- Cs2IrNaO6 [Fm-3m]: MACE-MPA-0 (machine-learned potential) (remark: without LO-TO splitting) highest zone-center phonon 720 cm⁻¹
- BrEu2P [R-3m]: GGA-PBEsol (remark: doubtful: the average over energy may be far from the value at the Fermi level itself, and can even change the other way) density of states within about 0.2 eV of the Fermi level 2.542 states/eV per atom
- Cs2H2Te [C2/c]: r2SCAN+rVV10 (remark: doubtful) hole mass (harmonic mean over directions) 2.401 m_e
- Pb4S6SeSn3 [Cm], under 1 GPa pressure: GGA-PBEsol volume 24.8 Å³ per atom
- AlW7 [P4/mmm]: EAM (force field) shear modulus (Hill average) 125.1 GPa, Young's modulus (Hill average) 320.8 GPa, elastic constant C11 419.3 GPa, elastic constant C12 155.0 GPa, elastic constant C13 166.3 GPa, elastic constant C33 397.4 GPa
- Ag2MgO4Si [I-4], under 2 GPa pressure: SCAN volume 12.6 Å³ per atom
- AuClI2Rb4 [P-1]: r²SCAN formation energy -1.52 eV per atom
- Cl6NO2V [Cmmm]: r2SCAN+D3(BJ) volume 21.2 Å³ per atom
- CoNiPtSi3 [Pmm2], under uniaxial strain of -3.6% in the [100] direction: r2SCAN+rVV10 density of states within about 0.2 eV of the Fermi level 0.517 states/eV per atom, energy relative to the unstrained cell 1.626 meV/atom, uniaxial stress, positive in tension -0.468 GPa
- BiCu2LaO4 [P-3m1]: HSE density 6.339 g/cm³, mean distance to the nearest neighbour 1.966 Å, lattice constant a 3.773 Å, lattice constant c 11.45 Å, mean distance from the Bi site to its 6 nearest neighbours 2.411 Å
- Zr6ZnBi2 [P-62m]: WC density of states within about 0.2 eV of the Fermi level 0.578 states/eV per atom
- InMnPd6 [P4/mmm]: PBEsol+SOC magnetic moment 0.51 μB per atom
- BaFeO6Pt [P-31c], treated as non-magnetic: GGA-PBEsol volume 13.9 Å³ per atom
- Co7Pt [Fm-3m]: PET-OMat-S (machine-learned potential) volume 11.6 Å³ per atom
- PtNi3S6 [R3]: GGA-PBEsol density of states within about 0.2 eV of the Fermi level 0.543 states/eV per atom
- La3LuCo4Sn2 [Amm2], at 3 GPa: GGA-PBEsol lattice constant a 3.922 Å, lattice constant b 9.886 Å, lattice constant c 10.08 Å, density 9.048 g/cm³, mean distance to the nearest neighbour 2.585 Å, shortest distance from Sn to its first shell of neighbours 2.726 Å
- CuHf2IrTi2 [P4/mmm], -3.6% (001) biaxial strain, out-of-plane dimension fixed: HSE calculated band gap 0.00 eV
- ClHNa2 [P4/mmm]: MS0 calculated band gap 4.29 eV
- RbRuS2 [C2/c]: GGA-PBEsol volume 25.0 Å³ per atom
- hcp iron: MEAM (force field) elastic constant C44 44.25 GPa, Poisson's ratio (Hill average) 0.377, longitudinal speed of sound in a polycrystal 5.474 km/s, transverse speed of sound in a polycrystal 2.436 km/s, elastic Debye temperature 359.9 K; vs experiment: Fe (Im-3m): Poisson's ratio = 0.29 (polycrystal, 295 K), longitudinal speed of sound = 5950 m/s (polycrystal, electrolytic), transverse speed of sound = 3224 m/s (293 K, soft iron); Fe (α, Im-3m): Debye temperature = 460 K (calorimetric, specific heat)
- Ge2S2SnTe [P-3m1]: r²SCAN formation energy -0.16 eV per atom
- Co2PdSi2 [P4/mbm]: AM05 density of states within about 0.2 eV of the Fermi level 0.545 states/eV per atom
- beta1-AlCu3 [Fm-3m], under uniaxial strain of +1% in the [111] direction: EAM (force field) energy relative to the unstrained cell 0.748 meV/atom, uniaxial stress, positive in tension 1.963 GPa
- AlGa2N3Ti6 [C2/m], at the lattice parameters of Zr6AlGa2N3: HISS+SOC density of states within about 0.4 eV of the Fermi level 0.459 states/eV per atom